Computed values

Compound & Symmetry & Case & experimental value & Theory & Remark & ω$_{max}$(Γ) [cm-1] \\
\hline
WRu$_{3}$ intermetallic & Pmm2 & - & - & DFT (PBEsol) & without LO-TO splitting & 224 \\
CuGa$_{3}$P$_{2}$Te$_{2}$ & P-4m2 & cell parameters taken from CuIn$_{3}$P$_{2}$Te$_{2}$ & - & DFT (PBEsol) & without LO-TO splitting & 282 \\
NbW$_{3}$ intermetallic & Immm & under an applied pressure of 4 GPa & - & r2SCAN meta-GGA & without LO-TO splitting & 270 \\
ReIr$_{5}$ intermetallic & Cmmm & +1.5% (001) biaxial strain & - & r2SCAN meta-GGA & without LO-TO splitting & 197 \\
weberite-type La$_{3}$TaO$_{7}$ & Cmcm & ε_[100] = -1%, uniaxial & - & r2SCAN meta-GGA & without LO-TO splitting & 840 \\
Ag2ZnSiTe4 & I-42m & - & - & DFT (PBEsol) & without LO-TO splitting & 339 \\
Ga$_{2}$NAs & P3m1 & +1% (11-20) biaxial strain & - & SevenNet-0 (machine-learned potential) & without LO-TO splitting & 452 \\
beta-PbO2 & P42/mnm & +2.4% biaxial strain in the (100) plane, other dimensions held & unstrained PbO2 (P42/mnm): highest zone-centre phonon = 653 cm⁻¹ (Raman) & DFT-LDA & without LO-TO splitting & 585 \\